CrClF (space group No. 59) by GGA-PBE -> largest site-resolved magnetic moment 3.09 μ_B, magnetization 0.00 T, energy gain of the FM state over the most stable alternative spin configuration -23 meV per magnetic atom
LiLuS$_2$ (space group No. 166) by HSE06 hybrid DFT -> atomic volume 19.5 Å3/atom
TbRuB$_2$ (space group No. 62) by GGA-PBE -> atomic volume 12.6 Å3/atom
Mg3MnC (space group No. 156) by r2SCAN meta-GGA -> formation energy from the elements 0.09 eV atom⁻¹
LiCaN (space group No. 216) by r2SCANh -> atomic volume 13.9 Å3/atom
NaTlF4 (space group I41/amd) by optB86b-vdW -> D$_{calc}$ 6.36 g/cm^3, energy above the lowest-energy combination of other phases -33 meV/atom
Ba$_3$Ag$_2$C$_6$S$_4$ (space group No. 155) by r2SCAN+rVV10 -> magnetic moment per atom 0.00 Bohr magnetons per atom
Hg4FeSe5 (space group Cm) by r2SCAN meta-GGA -> formation energy from the elements -0.24 eV atom⁻¹
Ca2Ir2PtSi5 (space group Ibam), no spin by r2SCAN meta-GGA -> atomic volume 16.8 Å3/atom
GdPtAs (space group No. 194) by r2SCAN meta-GGA -> D$_{calc}$ 11.47 g/cm^3, energy above the lowest-energy combination of other phases -53 meV/atom, cohesive energy (E$_{coh}$) 5.55 eV atom⁻¹, N(E$_F$) 0.19 per eV per atom
infinite-layer SrFeO$_2$ (space group No. 123) by r2SCAN+U -> largest site-resolved magnetic moment 3.38 μ_B, magnetization 0.00 T, energy gain of the FM state over the most stable alternative spin configuration -129.9 meV per magnetic atom; vs measured: ordered moment = 3.6 μB (for Fe, 10 K, neutron powder diffraction)
Ba$_3$ZnON$_2$ (space group No. 123) by HSE06 hybrid DFT -> calculated band gap 1.31 eV
PdBr$_2$ (space group No. 14) by r2SCAN+rVV10 -> magnetic moment per atom 0.00 Bohr magnetons per atom
Ti5Ga3 (space group P63/mcm) by r2SCAN meta-GGA -> D$_{calc}$ 5.66 g/cm^3, energy above the lowest-energy combination of other phases 26 meV/atom, cohesive energy (E$_{coh}$) 4.47 eV atom⁻¹, N(E$_F$) 0.47 per eV per atom
KPt2S3 (space group R-3m) by r2SCAN meta-GGA -> r2SCAN electronic dielectric constant 7.47
ScPtAs (space group No. 62) by GGA-PBE -> formation energy from the elements -1.08 eV atom⁻¹
Ca$_3$Mn$_2$FeGe$_3$ (space group No. 59) by r2SCAN meta-GGA -> D$_{calc}$ 4.44 g/cm^3, cohesive energy (E$_{coh}$) 3.75 eV atom⁻¹, N(E$_F$) 0.265 per eV per atom
NiSeO$_3$ (space group No. 62) by GGA-PBE -> atomic volume 11.2 Å3/atom
Ni$_2$VS$_4$ (space group No. 12) by r2SCAN meta-GGA -> D$_{calc}$ 4.57 g/cm^3, energy above the lowest-energy combination of other phases 48 meV/atom, cohesive energy (E$_{coh}$) 4.39 eV atom⁻¹, N(E$_F$) 0.34 per eV per atom
Ba$_2$HfZrO$_6$ (space group No. 225) by GGA-PBE -> formation energy from the elements -3.30 eV atom⁻¹
SiO$_2$ (space group No. 217) by GGA-PBE -> D$_{calc}$ 1.72 g/cm^3, energy above the lowest-energy combination of other phases 6 meV/atom, cohesive energy (E$_{coh}$) 6.38 eV atom⁻¹; vs measured: SiO2 (hexagonal): density = 2650 kg/m³ (298 K); SiO2 (phase not stated): cohesive energy = 6.41 eV per atom
tetragonal NdVO$_4$ by r2SCANh (remark: 4f moments left out) -> magnetic moment per atom 0.00 Bohr magnetons per atom
Li$_2$Si$_2$O$_5$ (space group No. 39) by r2SCAN meta-GGA -> formation energy from the elements -2.83 eV atom⁻¹; vs measured: Li2Si2O5 (phase not stated): formation enthalpy = -2560.9 kJ/mol (single crystal, 298.15 K, solution calorimetry)
Rb$_2$Mn$_3$S$_4$ (space group No. 69) by r2SCAN meta-GGA -> atomic volume 25.9 Å3/atom
InF$_3$ (space group No. 167) by GGA-PBE -> formation energy from the elements -2.49 eV atom⁻¹; vs measured: formation enthalpy = -1189 kJ/mol
IrAgPb (space group Pnma) by r2SCAN meta-GGA -> atomic volume 19.7 Å3/atom
Ca4Zr5Te4O26 (space group C2) by r2SCAN meta-GGA -> calculated E$_g$^dir 2.00 eV
LuTeBr (space group No. 123) by r2SCAN+rVV10 -> formation energy from the elements -1.64 eV atom⁻¹
Na$_4$Ag$_3$Cl$_7$ (space group No. 139) by r2SCAN+rVV10 -> formation energy from the elements -1.51 eV atom⁻¹
Cs$_2$GeBr$_6$ (space group No. 225) by r2SCAN+rVV10 -> formation energy from the elements -1.31 eV atom⁻¹
MnPdCl$_6$ (space group No. 148) by r2SCAN+U+rVV10 -> formation energy from the elements -0.88 eV atom⁻¹
KGdSiTe$_4$ (space group No. 62) by r2SCAN meta-GGA -> formation energy from the elements -0.90 eV atom⁻¹